compound; symmetry; case; theory; remark; result; experiment
BaSrNBr; R3m; -; GGA-PBEsol; without LO-TO splitting; top optical phonon 371 cm⁻¹; -
CaHfN2; I-42d; -; GGA-PBEsol; -; "lowest optical phonon at the zone centre (negative if imaginary) 167.1 cm⁻¹; mean electronic relative permittivity 5.923; long-wavelength refractive index (mean over directions) 2.434"; -
Cs4K2Rb2SeS3; Fmm2; -; r²SCAN+rVV10+SOC; doubtful: it includes the strain energy of another functional's geometry; energy of mixing from Cs2KRbS2 and Cs2KRbSe2 in the P-4m2 structure 1.598 meV/atom; -
KCuCl2; I-42d; biaxially strained by -1.5% in the (001) plane; GGA-PBEsol; -; "energy relative to the unstrained cell 1.645 meV/atom; mean in-plane stress, positive in tension -0.734 GPa"; -
Zn4N; Pm-3m; -; r2SCAN meta-GGA; -; volume 13.9 Å³ per atom; -
AuGaTe2; I-42d; -; GGA-PBEsol; -; "shear modulus (Hill average) 20.58 GPa; Young's modulus (Hill average) 54.89 GPa; elastic constant C11 72.97 GPa; elastic constant C12 47.13 GPa; elastic constant C13 46.33 GPa; elastic constant C33 69.91 GPa"; -
Ca2Y4SO7; R3m; on the lattice of Ca2In4SO7; GGA-PBEsol; -; "lowest optical phonon at the zone centre (negative if imaginary) 49.78 cm⁻¹; mean electronic relative permittivity 4.266; long-wavelength refractive index (mean over directions) 2.065; birefringence (extraordinary less ordinary index) 0.017"; -
B19 VPt; -; +3% [001] uniaxial strain; r2SCAN meta-GGA; -; volume 14.2 Å³ per atom; unstrained VPt (P4/mmm): volume = 14.08 Å³/atom (diffraction)
B2PSb; P-4m2; under +3.38% shear between [110] and [001]; GW (G0W0 from PBE); -; computed band gap 0.96 eV; -
Ti4C2PS; P-6m2; -; r2SCAN meta-GGA; -; density of states within about 0.2 eV of the Fermi level 0.416 states/eV per atom; -
SrCa2Ga; P4mm; -; HSE06 hybrid DFT; -; lowest optical phonon at the zone centre (negative if imaginary) 81.46 cm⁻¹; -
YLuTaAsO8; I-4m2; -; HSE06 hybrid DFT; -; computed smallest direct gap 5.884 eV; -
LaIrCo2; C2/m; -; r2SCAN meta-GGA; -; mean distance from the Ir site to its 6 nearest neighbours 2.452 Å; -
ordered In0.4Al0.6N; R3m; -; r²SCAN+D3(BJ); -; "lowest optical phonon at the zone centre (negative if imaginary) 62.93 cm⁻¹; mean electronic relative permittivity 5.365; long-wavelength refractive index (mean over directions) 2.316"; -
ordered Sn0.5Ge0.5; P3m1; at p = 1.5 GPa; r2SCAN meta-GGA; without LO-TO splitting; top optical phonon 245 cm⁻¹; -
AlB3P2As2; P3m1; -; HSEsol; -; elastic Debye temperature 648.5 K; -
Ta3VCr8; P-4m2; -; r²SCAN-L; -; volume 13.3 Å³ per atom; -
VGeAs; I4mm; -; SCAN; -; "density of states within about 0.2 eV of the Fermi level 0.498 states/eV per atom; mean Fermi velocity 3.302 10⁵ m/s"; -
CsHF; C2/m; -; PET-OMAD-S (machine-learned potential); -; volume 22.5 Å³ per atom; -
CdSnO3; Cmcm; -; AM05; -; volume 12.1 Å³ per atom; -
PdGaIn4; P4/mmm; -; r2SCAN meta-GGA; -; "resistivity from phonons at 300 K (in the basal plane) 10.69 μΩ cm; resistivity from phonons at 300 K (along c) 11.22 μΩ cm; electron-phonon coupling constant λ 0.426; electrons' mean free path at 300 K 12.38 nm"; -
VTa2NbC4; Pmmm; -; GGA-PBEsol; -; energy of formation -0.60 eV per atom; -
hexagonal HfB2; -; +2% [1-100] uniaxial strain; rSCAN; -; volume 10.0 Å³ per atom; unstrained HfB2 (P6/mmm): volume = 9.90 Å³/atom (diffraction)
CuAlF5; Immm; -; GGA-PBEsol; -; lowest optical phonon at the zone centre (negative if imaginary) -44.37 cm⁻¹; -